Compound & Symmetry & Case & Functional & Result & measured \\
\hline
MgAuF5 & C2/c & - & HSE06 & calculated band-gap energy 4.33 eV & - \\
(101)-oriented Ca$_{3}$Au surface & Pnma & - & r²SCAN+rVV10 & surface energy σ 0.70 J/m2 & - \\
Hf$_{3}$AlO & Cmcm & - & PBEsol & cell volume per atom 16.2 Å^3/atom & - \\
Sc4Bi3Te & Cmmm & - & r2SCAN & cell volume per atom 26.7 Å^3/atom & - \\
(102)-oriented CaCu$_{6}$Ge$_{2}$ surface & P4/mmm & - & r2SCAN & electron work function 4.19 eV & - \\
HoMg2Co9 & R-3m & (11-20) surface & r2SCAN & surface energy σ 1.92 J/m2 & - \\
Sc$_{5}$SiTe$_{5}$ & C2/m & - & r²SCAN+rVV10 & total magnetic moment per atom 0.00 μB per atom & - \\
spinel MgAl$_{2}$S$_{4}$ & - & - & HSE06 & calculated band-gap energy 3.50 eV & MgAl2S4 (Pnma): optical gap = 4.33 eV (at 13 K, by optical absorption, on a single crystal) \\
CaFe2O4-type BaLa$_{2}$O$_{4}$ & - & - & AMSET without the carriers' screening of phonons (r²SCAN's bands fitted to HSE06's, with spin-orbit coupling) & fraction of electron scattering due to polar phonons in the pure crystal at 900 K 99 %; n-type power factor anisotropy at 900 K (AMSET, best-axis peak over worst-axis value at the same doping) 3.8; (S²σ)_max along the best-performing axis (n-type, T = 900 K, AMSET) 2.9 μW/(cm K²); electrical conductivity σ calculated with AMSET for 10¹⁹ cm⁻³ electron doping at 900 K 4 S/cm; μ$_{n}$ from AMSET at 900 K and 10¹⁹ electrons/cm³ 2 cm2/V·s & - \\
Te$_{2}$O$_{5}$ & P2$_{1}$ & - & r²SCAN+rVV10 & electron density-of-states effective mass 1.28 mₑ; hole DOS mass 4.76 mₑ; smallest vertical gap to the next band up among states near the conduction band edge 2.03 eV; minimum directional electron effective mass 0.56 mₑ; maximum directional electron effective mass 2.56 mₑ; magnitude of the exchange splitting of the conduction band edge 0.00 eV & - \\
LiSrBi & Pnma & carriers: both & HSE06 & min[E$_{VB1}$(k) − E$_{VB2}$(k)] for the top two valence bands near the VBM (HSE06) 0.10 eV & - \\
Li$_{2}$ZnGeO$_{4}$ & Pc & - & r²SCAN, of the electrons alone, at long wavelengths & Δn 0.030; refr. index 1.759 & - \\